First-principles data

PBEsol gives Co3MoW2 [Pmm2, No. 25] (+1.2% biaxial strain in the (010) plane) a density of electronic states g(E) within roughly 0.2 eV on either side of the Fermi level of 1.149 states/eV per atom, an elastic strain energy of 2.712 meV/atom and an average in-plane stress (tensile positive) of 2.813 GPa.
PET-OMat-S (machine-learned potential) gives Hf4CoNi3Ge4 [I-42m] a B_0 of 149 GPa.
HSE06 gives ReW2Te4Se2 [P3m1, No. 156] (remark: doubtful: it includes the strain energy of another functional's geometry) an E_f of -0.12 eV per atom.
AM05 predicts that Y4SnTe4 [C2/m] has a calculated energy gap of 0.00 eV.
HSE06 gives SrScS2 [R-3m] a calculated energy gap of 0.00 eV.
SOGGA11 predicts that Al5NiCoTa [Pmm2, No. 25] has a mean atomic volume of 14.6 Å³ per atom.
PBEsol predicts that Hg2Mg2CsAs3 [Pmmm, No. 47] has an E_f of -0.38 eV per atom.
PBEsol+D3(BJ) gives In5Ga3Te4Se4 [P3m1] (remark: doubtful: it includes the strain energy of another functional's geometry) an E_f of -0.29 eV per atom.
rigid-ion Morse (force field) gives ilmenite TiMgO3 (-1.5% uniaxial strain along [0001]) a mean atomic volume of 10.5 Å³ per atom. In experiments on unstrained TiMgO3 (R-3), the volume is 10.25 Å³/atom (diffraction).
r2SCAN gives YBO3 [R-3c] a density of 4.129 g/cm^3, a mean NN distance of 1.561 Å, an a-axis lattice constant of 4.980 Å, a length of lattice vector c of 16.60 Å and an average of the 6 shortest interatomic distances from the Y site of 2.283 Å.
HSE06 gives Sc2SeTe2 [R3m, No. 160] (-2.4% biaxial strain in the (0001) plane) a calculated energy gap of 0.71 eV.
vdW-DF-C09 gives IrSc2Lu4O12 [P1, No. 1] a magnetic moment of 0.16 μB per atom.
PBEsol gives V2Ti2C3N [R-3m, No. 166] a single-crystal elastic constant C33 of 550.8 GPa, a single-crystal elastic constant C44 of 233.7 GPa, a Poisson's ratio (Voigt–Reuss–Hill average) of 0.215, a longitudinal wave velocity of the polycrystalline aggregate of 10.26 km/s, a transverse wave speed c_T in a polycrystalline solid of 6.179 km/s and a Debye temperature (elastic) of 973.1 K. In the lab, V2Ti2C3N (alloy, Fm-3m) shows a Poisson's ratio of 0.2 (sound velocity).
r2SCAN gives Ru3VTa2 [P6_3/mmc, No. 194] (on the lattice of Ta2VFe3) a mean NN distance of 2.545 Å and an average of the 12 shortest interatomic distances from the Ru site of 2.658 Å.
r2SCAN gives IrAsF6 [R-3, No. 148] a lowest zone-center optical phonon frequency (negative if imaginary) of 136.0 cm^-1.
PBEsol predicts that ordered Hf0.5Ti0.5As0.5P0.5 [P6_3mc, No. 186] has a single-crystal elastic constant C33 of 248.1 GPa, a single-crystal elastic constant C44 of 139.7 GPa, a Poisson's ratio (Voigt–Reuss–Hill average) of 0.239, a longitudinal wave velocity of the polycrystalline aggregate of 5.691 km/s, a transverse wave speed c_T in a polycrystalline solid of 3.333 km/s and a Debye temperature (elastic) of 427.8 K.